DFT results

When FeCo₂Ga (space group No. 123) is calculated with LDA, the magnetic moment is 1.18 μB per atom. As measured, FeCo2Ga (Fm-3m) has a saturation moment per atom of 1.292 μB.